First-principles data

Compound	Space group	Case	Method	Remark	Result	experiment
trigonal Bi3Al2In	P3m1, #156	-	revPBE	-	volume 36 Å³/atom	-
Ba2LaAg5Se6	C2/m	on the lattice of Ba2LaAg5S6	HSE06@PBE	-	theoretical minimum direct energy gap 2.194 eV	-
tetragonal Al2LuLaO6	I-42m, #121	-	MACE-MPA-0 (machine-learned potential)	-	lowest q = 0 optical phonon frequency ν_opt (minus sign if imaginary) -155.4 cm⁻¹	-
tetragonal Ti2TaBa3O9	P4/mmm, #123	+3.38% [100]/[001] shear strain	GGA-PBE	doubtful	D(E) averaged from about 0.4 eV below to about 0.4 eV above E_F 0.196 states/eV per atom	-
trigonal W2Ta2Se5Te3	P3m1, #156	-	LDA+SOC	-	D(E) averaged from about 0.4 eV below to about 0.4 eV above E_F 0.396 states/eV per atom	-
hexagonal GaS	P-6m2, #187	(0001)-plane biaxial strain: -1.5%	r2SCAN+D3(BJ)	-	theoretical band gap E_g 2.1 eV	unstrained GaS (phase not stated): band gap 2.5 eV (indirect, bulk)
trigonal CoRu6Mo3	P3m1, #156	(0001)-plane biaxial strain: -2.25%	GGA-PBEsol	-	net magnetization 0.1 μB per atom	-
tetragonal Ni2Pt	I4/mmm, #139	-	r²SCAN	-	D(E) averaged from about 0.4 eV below to about 0.4 eV above E_F 1.068 states/eV per atom; spin polarization P close to the Fermi level -64.11 %; largest local spin magnetic moment μ_spin 0.777 μ_B	-
cubic SrS	Fm-3m, #225	at the lattice parameters of SrSe	HSE03	-	theoretical band gap E_g 3.4 eV	unstrained SrS (Fm-3m): band gap 4.1 eV (298 K)
orthorhombic Ga8CoTm3Ge2	Pmmm, #47	-	GGA-PBE	-	volume 19 Å³/atom	-
monoclinic SnSi2O6	C2, #5	ε_[100] = +3%, uniaxial	PBEsol+D3	-	E_strain 1.158 meV atom⁻¹; uniaxial tensile stress (negative in compression) 1.002 GPa	-
Al2O3	Pna21	+2% biaxial strain in the (001) plane	GGA-PBEsol	-	volume 9 Å³/atom	unstrained Al2O3 (Pna21): volume 9.03 Å³/atom (diffraction)
hexagonal BN	P-6m2, #187	+3% (0001) biaxial strain, out-of-plane dimension fixed	GFN1-xTB (tight binding)	-	lowest q = 0 optical phonon frequency ν_opt (minus sign if imaginary) 12.74 cm⁻¹	-
rhombohedral TaTiGe2	R-3m, #166	-	GGA-PBE	-	D_calc 8.719 g/cc; mean nearest-neighbor separation 2.601 Å; a-axis lattice constant 3.682 Å; lattice constant c 18.20 Å; ⟨d⟩ from the Ge site to its 6 NNs 2.612 Å	-
Mo3ReS5Se3	Pm	-1.5% biaxial strain in the (001) plane	PBE+D3(BJ)	-	volume 17 Å³/atom	-
cubic GaCo2Mn	Fm-3m, #225	at the lattice parameters of MnCo2Sb	r²SCAN	-	net magnetization 1.4 μB per atom	unstrained GaCo2Mn (cubic Heusler, Fm-3m): saturation moment per atom 1.01 μB
In2Te3	-	sheet, +0.75% biaxial strain in its plane	r2SCAN+D3(BJ)	-	work function 5.6 eV	-
hexagonal Al3Mn6TaAs3	P-6m2, #187	(0001)-plane biaxial strain: -3.6%	GGA-PBEsol	-	a-axis lattice constant 4.780 Å; lattice constant c 8.329 Å; D_calc 8.225 g/cc; mean nearest-neighbor separation 2.461 Å; minimum first-shell coordination distance d_min of Ta 2.723 Å; longest Ta–X distance (X = first-shell neighbor) 3.136 Å	-
orthorhombic Ag5PrEuSi	Cmcm, #63	-	PBE+U	-	volume 23 Å³/atom	-
cubic Zn2NaKF6	Fm-3m, #225	pressure: 6 GPa	GGA-PBE	without LO-TO splitting	highest optical phonon frequency at Γ 582 cm⁻¹	-
SnS	-	two-dimensional crystal, +1.6% uniaxial strain along the shortest lattice vector	GGA-PBEsol	-	E_strain 0.956 meV atom⁻¹; uniaxial stress (tension positive) 0.472 N/m	-
orthorhombic MnCoP	Pnma, #62	-	GGA-PBEsol	-	volume 11 Å³/atom	volume 11.64 Å³/atom (diffraction)
trigonal CrNbHfN3	P3m1, #156	ε_[0001] = +2%, uniaxial	GGA-PBEsol	-	average lateral strain -0.543 %	-
GeI2	-	two-dimensional crystal	GGA-PBE	-	theoretical minimum direct energy gap 2.550 eV	-
orthorhombic Ti2SrBaO6	Pmm2, #25	ε_[100] = +2.25%, uniaxial	vdW-DF-cx	doubtful	directionally averaged hole effective mass (harmonic mean) 1.148 m_0	-
orthorhombic ZrHfCr2N4	Cmmm, #65	(001)-plane biaxial strain: -3%	SevenNet-l3i5 (machine-learned potential)	-	volume 10 Å³/atom	-
hexagonal Ru2Ba3KO9	P63/mmc, #194	-	MACE-MPA-0 (machine-learned potential)	without LO-TO splitting	highest optical phonon frequency at Γ 740 cm⁻¹	-
monoclinic GaCuSSe	Cc, #9	-	PBE+D3	-	conduction-band effective mass 0.07 m_0	-
rhombohedral AlLaSc2O6	R3, #146	pressure: 6 GPa	DFT-LDA	-	directionally averaged hole effective mass (harmonic mean) 1.881 m_0	-
trigonal ZnSiN2	P3m1, #156	-	revPBE+D3(BJ)	-	volume 10 Å³/atom	-
cubic MoNb	Pm-3m, #221	-	GGA-PBEsol	-	E_f -0.1 eV/atom	-
rhombohedral SnHfZn2O6	R3, #146	ε_[11-20] = +1%, uniaxial	GGA-PBEsol	-	volume 11 Å³/atom	-